Computed values

Pd2Au5 [C2/c]
functional: derived from r²SCAN and from the RPA on formation and cohesion (on r²SCAN's orbitals)
discrepancy in energy of formation between the random-phase approximation and the exchange-correlation functional: 0.009 eV/atom

orthorhombic O8Si2V3 [Cmce]
functional: r2SCAN
V/N: 10.0 Å^3/atom

orthorhombic Ni6Y3Zn5 [Immm], u: 2.4, j: 0.93, double counting: fixed, bands: r2scan, kelvin: 600
functional: r²SCAN+DMFT at 600 K with U = 2.4 eV, J = 0.93 eV and a fixed double counting
magnetic-ion character at the poorer band edge in DMFT, set to 0 if gapless or if a wide band determines the gap: 0.00 %

cubic NbOsTa2 [Fm-3m]
functional: r2SCAN
incompressibility: 254 GPa

rhombohedral Cu2I6Tc [R-3]
functional: r2SCAN
V/N: 33.9 Å^3/atom

trigonal BaH8Mg2Rh [P-3m1]
functional: r2SCAN
modulus of rigidity: 34 GPa
Young modulus: 83 GPa

trigonal Cl3K2Na [P-3m1]
functional: r2SCAN
mass per unit volume: 2.06 g cm⁻³
E_compound − E_competing phases: 17 meV/atom
atomization energy per atom: 3.29 eV/atom

rhombohedral La4MgMo2O12 [R-3]
functional: r²SCAN+U
maximum magnetic moment on an individual atom: 0.53 μB
magnetization: 0.00 T
ferromagnetic stabilization energy relative to the lowest competing magnetic order: -5 meV per magnetic atom

orthorhombic As3BaCo5 [Cmcm]
functional: r²SCAN+DMFT at 600 K with a fixed double counting
magnetic-ion character at the poorer band edge in DMFT, set to 0 if gapless or if a wide band determines the gap: 0.00 %

CoH6C4O6 [P21/c]
functional: r²SCAN+U+rVV10
modulus of rigidity: 16 GPa
Young modulus: 34 GPa

trigonal Ag3Sb2Sr(0001) [P-3m1]
functional: r2SCAN
surface energy γ: 0.42 J/m²

Mg3TeO6 [R-3]
functional: diffusion Monte Carlo on cohesion (with LDA's fixed nodes)
atomisation energy per atom calculated with diffusion QMC: 4.60 eV/atom

rhombohedral Co2Sc3 [R-3]
functional: r2SCAN
mass per unit volume: 4.71 g cm⁻³
E_compound − E_competing phases: 117 meV/atom
atomization energy per atom: 4.43 eV/atom
density of states at the Fermi energy: 0.58 per eV per atom

beta-GaHO2
functional: r2SCAN
modulus of rigidity: 101 GPa
Young modulus: 249 GPa

orthorhombic CaP2Sr2 [Cmc21]
functional: LAK
mass per unit volume: 3.03 g cm⁻³
E_compound − E_competing phases: 29 meV/atom

orthorhombic Cu4Ge4Ho3 [Immm]
functional: r2SCAN
V/N: 17.2 Å^3/atom
lab value: volume = 17.33 Å³/atom (diffraction)

monoclinic S3Zr2(010) [C2/m]
functional: PBEsol
surface energy γ: 0.78 J/m²

orthorhombic Al5Co6Mn [Cmmm]
functional: r2SCAN
V/N: 11.4 Å^3/atom

Sc3TiO6 [R3], reaction: anode_Li
functional: the RPA on a reaction (on r²SCAN's orbitals, with some energies from r²SCAN)
remark: from its rivals
V_avg (RPA, vs. Li, lower cutoff 0.05 V): 0.88 V

VSi2O6 [C2/c]
functional: r²SCAN+U
remark: the magnetic order is undecided
net spin moment: 0.11 Bohr magnetons per atom

tetragonal F5Pb2Rb(110) [I4/mcm]
functional: r²SCAN+rVV10
ionization potential (IP): 6.28 eV

triclinic InSe3 [P1]
functional: r²SCAN+rVV10
V/N: 28.9 Å^3/atom

trigonal Ag2Se2Sr [P-3m1]
functional: HSE06
theoretical band-gap energy: 1.47 eV

KCrS2 [R-3m]
functional: r²SCAN+rVV10
incompressibility: 64 GPa